Computed values

Q: What does r²SCAN give for TiPt5P in P4/mmm (+0.75% shear strain between [110] and [001]) (remark: without LO-TO splitting)?
A: The maximum zone-center phonon frequency (no LO-TO splitting) is 345 cm⁻¹.

Q: What does vdW-DF-cx give for tetragonal RbKMg$_2$Sb$_2$ in #99?
A: The cell volume per atom is 33.0 Å3/atom.

Q: What does DFT-LDA give for Mn$_2$AlB$_2$ MAB phase in #65 (+2% [100] uniaxial strain)?
A: The density of states within about 0.2 eV of the Fermi energy is 0.658 states/eV per atom, the DOS spin polarization near E$_F$ is 19.33 % and the largest local spin magnetic moment μ$_{spin}$ is 0.295 μB.
Measurements on unstrained Mn2AlB2 (Cmmm) find an ordered moment of 0.71 μB (for Mn, at 1.6 K, by neutron diffraction).

Task: estimate the GGA-PBEsol result for Zn3InAl in P63mc.
Answer: E$_{form}$ 0.11 eV/atom

Q: What does GGA-PBEsol give for LaTiZnGe2 in I-4m2?
A: The lowest zone-centre optic mode frequency (negative when imaginary) is 92.47 cm⁻¹.

Task: estimate the MS0 result for FrOsF6 in R-3m.
Answer: magnetization M 0.38 μB/atom

Q: What does PET-MAD-S 1.6 (machine-learned potential) give for trigonal BAl$_2$P$_2$Sb in #156?
A: The E$_{form}$ is -0.36 eV/atom.

Q: What does GGA-PBEsol give for monoclinic AuGaSe$_2$ in #5?
A: The G$_{Hill}$ is 14.37 GPa, the VRH Young's modulus is 38.41 GPa, the Poisson's ratio ν$_H$ in the Hill approximation is 0.337, the longitudinal acoustic velocity (polycrystalline average) is 2.763 km s⁻¹ and the transverse elastic wave velocity in the polycrystal is 1.371 km s⁻¹.

Task: estimate the GGA-PBEsol result for rhombohedral Cd$_3$HgS$_2$Te$_2$ in #160.
Answer: bulk modulus 48 GPa

Task: estimate the GGA-PBEsol result for monoclinic KTlAu$_4$Nb$_2$S$_8$ in #6.
Answer: average Au-site bond length (4 nearest neighbors) 2.485 Å

Task: estimate the rVV10 result for cubic K$_3$VSe$_4$ in #217.
Answer: calculated minimum direct band gap 0.944 eV

Q: What does PET-OMat-S (machine-learned potential) give for tetragonal ZrAlN$_2$ in #141?
A: The G$_{Hill}$ is 142.4 GPa, the VRH Young's modulus is 356.1 GPa, the c$_{11}$ is 430.8 GPa, the c$_{12}$ is 129.4 GPa, the c$_{13}$ is 126.4 GPa and the c$_{33}$ is 525.5 GPa.

Q: What does HISS give for orthorhombic Hf$_3$V$_2$In in #65 (remark: without LO-TO splitting)?
A: The maximum zone-center phonon frequency (no LO-TO splitting) is 231 cm⁻¹.

Q: What does r²SCAN give for hexagonal LaCuAs in #194 (cell parameters taken from LaAgAs)?
A: The calculated band gap is 0.00 eV.

Q: What does GGA-PBEsol give for tetragonal YCuGa$_2$Al$_4$ in #123?
A: The calculated density is 4.748 g/cm3, the mean NN distance is 2.546 Å, the a-axis length is 4.174 Å, the lattice parameter c is 8.028 Å and the average Cu-site bond length (8 nearest neighbors) is 2.487 Å.

Q: What does HSE give for B2NP in P3m1?
A: The calculated minimum direct band gap is 1.889 eV.